r2SCAN predicts that TiRu2Os3Al4 (space group R-3m) has a net spin moment of 0.00 Bohr magnetons per atom.
When Fe2NiGa (inverse Heusler, Hg2CuTi type, F-43m) is measured, the saturation moment per atom is 1.222 μB (SQUID magnetometry). PBE gives Fe2NiGa (space group P42/mmc) a largest local moment of 2.45 μ_B, a magnetization of 1.22 T, a magnitude of the spin polarization at the Fermi level of 74 % and a ferromagnetic stabilization energy relative to the lowest competing magnetic order of 84 meV per magnetic atom.
r2SCAN gives CrH5K3 (space group #123) a formation energy per atom of -0.12 eV per atom.
r2SCAN predicts that BeO4W (space group #152) has a net spin moment of 0.00 Bohr magnetons per atom.
r2SCAN predicts that AcNaO2 (space group #166) has a formation energy per atom of -2.76 eV per atom.
PBE predicts that Cs2CuMnS4 (space group #82) has a calculated band gap Eg of 0.14 eV.
r2SCAN+rVV10 gives Cu2KSe4V (space group #40) a formation energy per atom of -0.80 eV per atom.
r2SCAN predicts that AsCsRb2 (space group #59) has a formation energy per atom of -0.40 eV per atom.
r2SCAN+rVV10 gives CsMgFeS3 (space group Ama2) a mean atomic volume of 27.1 Å³ per atom.
r2SCAN+rVV10 predicts that Cl8ReSn (space group #3) has a net spin moment of 0.00 Bohr magnetons per atom.
PBEsol predicts that CuO4Re (space group #82) has a mean atomic volume of 25.4 Å³ per atom.
HSEsol predicts that Ba3Bi2O12Si3 (space group #147) has a calculated minimum direct band gap of 4.58 eV, a calculated fundamental gap including spin–orbit effects of 4.05 eV, a mass density of 5.82 g cm⁻³ and an E_compound − E_competing phases of 42 meV/atom.
PBE gives C8Cl2Co2Y5 (space group #6) a net spin moment of 0.00 Bohr magnetons per atom.
HSE06 gives A-type O3Pm2 (remark: 4f levels left out) a calculated minimum direct band gap of 5.80 eV.
r2SCAN+U predicts that CoF6Na3 (space group #14) has a formation energy per atom of -2.71 eV per atom.
r2SCAN+U predicts that Ba2MnO6U (space group #225) has a mass density of 7.22 g cm⁻³ and an E_compound − E_competing phases of -33 meV/atom.
HSE06 gives BaSr2MgSi2O8 (space group P-3m1) a calculated band gap Eg of 6.66 eV.
PBEsol+DMFT at 600 K, paramagnetic predicts that SrMnPF (space group P4/nmm) (double counting: following, kelvin: 600) has a PM-state E_gap (DMFT) of 0.9 eV, a maximum single-axis long-lived local moment of the paramagnetic phase from DMFT of 4.4 μ_B and a maximum DMFT instantaneous local moment √⟨m_z²⟩ of 4.47 μ_B.
r2SCAN gives VOCl2 (space group Imm2) a mean atomic volume of 19.7 Å³ per atom.
r2SCAN+rVV10 gives LaLuO4Sr (space group #26) a net spin moment of 0.00 Bohr magnetons per atom.
r2SCAN gives Ge2LiNi4Zn (space group #166) a formation energy per atom of -0.28 eV per atom.
r2SCAN gives MnNiP (space group #62) a formation energy per atom of -0.64 eV per atom.
PBE gives NaB2F7 (space group C2/c) a mean atomic volume of 15.6 Å³ per atom.
Measurements on Mg(OH)2 (P-3m1) find a cohesive energy of 2005.9 kJ/mol (298.15 K, atomisation enthalpy at 298 K). Measurements on Mg(OH)2 (brucite, P-3m1) find a density of 2.37 g/cm³ (298 K). r2SCAN+rVV10 predicts that Mg(OH)2 (space group C2) has a mass density of 2.43 g cm⁻³, an E_compound − E_competing phases of 44 meV/atom and a cohesive energy Ec of 4.30 eV per atom.
HSE06 predicts that anti-PbCl2-type Cs2S has a calculated minimum direct band gap of 3.30 eV.
r2SCAN gives Hf6LuSc2 (space group #194) a mass density of 10.52 g cm⁻³, an E_compound − E_competing phases of 27 meV/atom, a cohesive energy Ec of 5.60 eV per atom and a DOS at the Fermi level of 0.87 per eV per atom.
r2SCAN+U+rVV10 predicts that Cl4FeRb (space group #62) has a calculated minimum direct band gap of 2.82 eV.
In experiments on AlRh (Pm-3m), the formation enthalpy is -212.7 kJ/mol (powder, direct synthesis calorimetry). r2SCAN predicts that AlRh (space group #198) has a formation energy per atom of -0.98 eV per atom.
r2SCAN+rVV10 predicts that BiCsO2 (space group #14) has a lowest Γ-point optical vibrational wavenumber of 21 cm^-1 and a frequency of the highest optical mode at the Γ point (LO–TO splitting included) of 616 cm^-1.
r2SCAN+U predicts that BaMoSi2O6 (space group I4/m) has a net spin moment of 0.00 Bohr magnetons per atom.
PBE predicts that EuMgSc2O5 (space group Cmcm) has a largest local moment of 6.52 μ_B, a magnetization of 0.00 T, a magnitude of the spin polarization at the Fermi level of 0.0 % and a ferromagnetic stabilization energy relative to the lowest competing magnetic order of -2 meV per magnetic atom.
r2SCAN gives MoP5 (space group P21/m) a mass density of 3.89 g cm⁻³, an E_compound − E_competing phases of 149 meV/atom, a cohesive energy Ec of 3.94 eV per atom and a DOS at the Fermi level of 0.37 per eV per atom.